Crystal, Space group, Case, experiment, Theory, Remark, Result
SrPbHf2O6, Amm2, "Pb-site In, 1 in 4", -, r²SCAN+rVV10, -, calculated largest eigenvalue gap in the neighborhood of the Fermi level 1.741 eV; calculated energy gap between occupied and unoccupied states 0.974 eV
Mg2CdZn2Se5, I-4m2, "neutral Mg monovacancy, 30-atom cell", -, HSE06, -, calculated largest eigenvalue gap in the neighborhood of the Fermi level 1.902 eV; calculated energy gap between occupied and unoccupied states 0.000 eV; total spin moment per cell 2 Bohr magnetons; max. atomic spin moment m_s 0.306 Bohr magnetons
Fr2AsCl5, I4mm, "neutral Fr monovacancy, 32-atom cell", -, r²SCAN+rVV10, -, calculated largest eigenvalue gap in the neighborhood of the Fermi level 3.296 eV; calculated energy gap between occupied and unoccupied states 0.000 eV
chalcopyrite CuInSe2, I-42d, "Ag substituting for Cu, 1 in 10", "undoped CuInSe2 (chalcopyrite, I-42d): band gap = 1.0 eV (298 K)", HSE06, -, calculated largest eigenvalue gap in the neighborhood of the Fermi level 0.778 eV; calculated energy gap between occupied and unoccupied states 0.778 eV
Sc4CdZnO8, F-43m, "neutral Sc monovacancy, 28-atom cell", -, HSE06, -, calculated largest eigenvalue gap in the neighborhood of the Fermi level 2.761 eV; calculated energy gap between occupied and unoccupied states 0.123 eV; total spin moment per cell 3 Bohr magnetons; max. atomic spin moment m_s 0.641 Bohr magnetons
CNAS (Ca3Al3Si2NbO14), -, "Al-site Co, 1 in 6", -, HSE06, -, calculated largest eigenvalue gap in the neighborhood of the Fermi level 3.653 eV; calculated energy gap between occupied and unoccupied states 3.653 eV; total spin moment per cell 4 Bohr magnetons; max. atomic spin moment m_s 3.082 Bohr magnetons
Cd2MnSbO6, C2/m, "Cd-site Hg, 1 in 8", -, r2SCAN, not the ground state, calculated largest eigenvalue gap in the neighborhood of the Fermi level 0.966 eV; calculated energy gap between occupied and unoccupied states 0.966 eV
monoclinic nickel tungstate, -, -, "band gap = 2.97 eV (wolframite), ordered moment = 2.25 μB (for Ni, by neutron diffraction, on a single crystal)", HSE12s, not the ground state, calculated largest eigenvalue gap in the neighborhood of the Fermi level 4.471 eV; calculated energy gap between occupied and unoccupied states 4.471 eV; max. atomic spin moment m_s 1.810 Bohr magnetons
rocksalt lead telluride, Fm-3m, "Pb-site Ru, 1 in 16", "undoped PbTe (NaCl type, Fm-3m): band gap = 0.29 eV (at L)", PBE0, -, calculated largest eigenvalue gap in the neighborhood of the Fermi level 1.738 eV; calculated energy gap between occupied and unoccupied states 1.738 eV
CaGa4O7, C2/c, "O-site Se (site 1 of 4), 1 in 14", -, GW (G₀W₀@r²SCAN), -, calculated largest eigenvalue gap in the neighborhood of the Fermi level 3.335 eV; calculated energy gap between occupied and unoccupied states 3.335 eV
Ba2ZnAsSb, P21/m, "As-site Se, 25% Se", -, PBEsol, -, calculated largest eigenvalue gap in the neighborhood of the Fermi level 0.289 eV; calculated energy gap between occupied and unoccupied states 0.000 eV
RbClF, I4/mmm, -, -, HSE06, -, calculated largest eigenvalue gap in the neighborhood of the Fermi level 4.671 eV; calculated energy gap between occupied and unoccupied states 4.671 eV